First-principles data

[HSE06 hybrid DFT] monoclinic Zn₆Cd₅MgS₉Se₃ in #8, far pair (remark: doubtful: the reference from which the result counts may be unsound): binding energy E_b of the defect pair (negative for attraction) = 0.182 eV
[MGGAC] VSn2S5Se in Cm, sheet, 2 layers (remark: doubtful): E_vac − E_CBM = 6.59 eV
[MGGAC] CsScS2 in R3m, (11-20) surface, 17.2 Å film: valence band maximum below the vacuum level = 4.08 eV
[PBEsol+DMFT] trigonal Al₃Cu₂Co(112̄0) surface in #156, 4.1 Å film: calculated electronic band gap = 0.00 eV
[r2SCAN meta-GGA] monoclinic VNbO₅(0 1 0) surface in #11, 9.2 Å film: E_vac − E_CBM = 5.15 eV
[r2SCAN meta-GGA] rhombohedral Cr₆LaS₈ in #148, Se(S) defect (3-fold site), 1 in 16: energy of substitution = 0.88 eV
[DFT (PBEsol)] rhombohedral ZrHf₆CN₆ in #160, neutral V(N) defect (site 3 of 6), 56-atom cell, from the pure elements: E_f = 3.38 eV
[r2SCAN meta-GGA] orthorhombic CuCo₃NbTa in #38, Mo(Ta) defect, 1 in 6: mean density of states in a window of roughly ±0.4 eV centred on E_F = 1.237 states/eV per atom
[DFT (PBEsol)] orthorhombic Pd₅RuGeSi₂ in #38, neutral Ge(Pd) defect (site 3 of 3), 36-atom cell: mean density of states in a window of roughly ±0.4 eV centred on E_F = 0.371 states/eV per atom
[r²SCAN+SOC] RuAg2Zn5 in Fmmm, neutral Ru vacancy, 32-atom cell: mean density of states in a window of roughly ±0.4 eV centred on E_F = 0.329 states/eV per atom
[DFT (PBEsol)] Co3Al in P-6m2, (11-20) surface, 6.4 Å film: mean density of states in a window of roughly ±0.2 eV centred on E_F = 1.020 states/eV per atom, degree of spin polarisation around E_F = -51.05 %, largest on-site spin moment = 1.880 μ_B
[v2-sregTM] Y3RhPd2In2Sn in Cm, neutral Rh-on-Pd antisite, 27-atom cell: mean density of states in a window of roughly ±0.4 eV centred on E_F = 0.656 states/eV per atom
[DFT-LDA] rhombohedral lithium selenoindate(101̄0) surface in #166, 9.0 Å film (remark: doubtful: it includes the strain energy of another functional's geometry): γ_surf = 0.91 J/m²
[HSE06 hybrid DFT] monoclinic Al₅In₃PAs₇ in #6: calculated largest eigenvalue gap in the neighborhood of the Fermi level = 1.884 eV, calculated occupied-unoccupied gap = 1.884 eV
[HSE06 hybrid DFT] ScCoH3 in Cmcm, neutral H vacancy (4-fold site), 40-atom cell, from the pure elements (remark: doubtful: it includes the strain energy of another functional's geometry): E_f = 0.90 eV
[DFT-LDA] monoclinic Ta₃Te₂Se₄ in #8 (remark: doubtful: it includes the strain energy of another functional's geometry): enthalpy of formation = -0.66 eV/atom
[r2SCAN meta-GGA] Sc4SnN2S in P-6m2, neutral N-on-S antisite, 32-atom cell: mean radial shift ⟨Δr⟩ of the defect's first neighbours (negative if inward) = -0.190 angstrom, largest atomic shift in the host crystal = 0.190 angstrom
[PET-OMAD-S (machine-learned potential)] tetragonal In₃PdPt₁₂ in #123, Ge(In) defect (site 1 of 2), 1 in 6: energy of substitution = 0.19 eV
[BEEF-vdW] rhombohedral Ga₆InP₅As₂ in #160, neutral V(P) defect (site 1 of 5), 42-atom cell (remark: doubtful): total magnetization of the cell = 0.375 μ_B, largest on-site spin moment = 0.042 μ_B
[r2SCAN meta-GGA] cubic NbSeI(0 0 1) surface in #216, 10.7 Å film: valence band maximum below the vacuum level = 4.95 eV
[optPBE-vdW] InAl2As3 in P1, neutral In vacancy (site 2 of 2), 24-atom cell, from the pure elements (remark: doubtful: it includes the strain energy of another functional's geometry): E_f = 2.51 eV
[DFT (PBEsol)] monoclinic MoTiZr₂C₄ in #12, neutral Zr(Ti) defect, 32-atom cell: mean density of states in a window of roughly ±0.4 eV centred on E_F = 0.331 states/eV per atom
[DFT (PBEsol)] tetragonal Ru₃GeSi₂(1 1 0) surface in #123, 6.2 Å film: vacuum work function = 4.94 eV
[vdW-DF2] tetragonal Pt₂Sc₂Ba in #139: mean density of states in a window of roughly ±0.4 eV centred on E_F = 0.844 states/eV per atom
[EAM (force field)] FeNi3 in Fmmm: atomic volume = 11.1 Å³ per atom; vs measured: FeNi3 (Pm-3m): volume = 11.14 Å³/atom (diffraction)
[PET-OMAD-S (machine-learned potential)] rhombohedral Ga₄Ir₂Sc in #166, Si(Ga) defect (10-fold site), 1 in 16: energy of substitution = -0.46 eV
[B3LYP] rhombohedral SnCdSc₂O₆ in #146: calculated largest eigenvalue gap in the neighborhood of the Fermi level = 4.646 eV, calculated occupied-unoccupied gap = 4.646 eV
[HSE06 hybrid DFT] Co3PdNi6 in P21/m, (010) surface, 7.0 Å film (remark: doubtful): vacuum work function = 4.29 eV
[r2SCAN meta-GGA] monoclinic In₃Ag₈(1 1 0) surface in #12, 3.7 Å film: mean density of states in a window of roughly ±0.2 eV centred on E_F = 0.407 states/eV per atom
[HSE06 hybrid DFT] orthorhombic Na₂CsH₃ in #71, Li(Na) defect, 1 in 18: calculated largest eigenvalue gap in the neighborhood of the Fermi level = 3.855 eV, calculated occupied-unoccupied gap = 3.855 eV
[HSE06 hybrid DFT] tetragonal SnSr₄S₅ in #87: absorption edge at α = 10 μm⁻¹ = 2.150 eV, index of refraction at 193 nm = 1.802, 193 nm extinction coefficient = 1.182
[DFT (PBEsol)] tetragonal Y₄CS₃(1 0 0) surface in #139, 8.1 Å film: γ_surf = 0.71 J/m²